DFT results

| Formula | Space group | Case | Method | Remark | Result | lab value |
|---|---|---|---|---|---|---|
| InBNP | P-6m2 | - | DFT (LDA) | without LO-TO splitting | top zone-centre optical mode 488 cm^-1 | - |
| NaSbS2 | R-3m | - | DFT-PBEsol | - | Voigt–Reuss–Hill shear modulus 27.83 GPa; Young's modulus E in the Hill approximation 69.67 GPa; elastic constant C11 97.49 GPa; elastic constant C12 28.46 GPa; elastic constant C13 27.98 GPa | - |
| tetragonal gamma-AlLiO2 | - | +1% biaxial strain in the (001) plane | DFT-PBEsol | - | hole effective mass (harmonic mean over directions) 2.574 m₀; E(ε) − E(0) 0.806 meV per atom; average in-plane normal stress (+ tensile, − compressive) 1.522 GPa | - |
| Li2TeO3 | Cc | - | DFT (LDA) | - | cell volume per atom 11.7 Å³ per atom | Li2TeO3 (C2/m): volume 27.53 Å³/atom (diffraction) |
| ordered Sn0.5Ge0.5Se0.5Te0.5 | Pmn21 | +0.75% uniaxial strain along [100] | rev-vdW-DF2 | - | longest Sn–neighbour distance in the first coordination sphere 3.486 Å; mean ε_trans -0.255 % | - |
| WMoP2I2 | P-6m2 | - | PBE+D3(BJ) | - | ρ 8.479 g/cm^3; mean nearest-neighbour (NN) spacing 2.611 Å; unit-cell edge length a 3.327 Å; lattice constant c 12.16 Å; average nearest-neighbor distance at the 3-coordinate I site 2.796 Å | - |
| Zr5Sn3 | P63/mcm | - | DFT-PBEsol | - | cell volume per atom 22.0 Å³ per atom | - |
| Cs2NaCoF6 | Fm-3m | - | PET-OMat-S (machine-learned potential) | without LO-TO splitting | top zone-centre optical mode 454 cm^-1 | - |
| PbMgS2 | P4/mmm | - | DFT (r2SCAN) | doubtful: it includes the strain energy of another functional's geometry | E_form -1.00 eV atom⁻¹ | - |
| PbMgLi2 | P63/mmc | - | DFT-PBEsol | without LO-TO splitting | top zone-centre optical mode 352 cm^-1 | - |
| IrRuO4 | P21/c | - | DFT (r2SCAN) | - | E_form -1.02 eV atom⁻¹ | - |
| TaTiNb2O8 | Cm | on the lattice of Nb2TiVO8 | DFT (r2SCAN) | - | computed energy band gap 0.00 eV | - |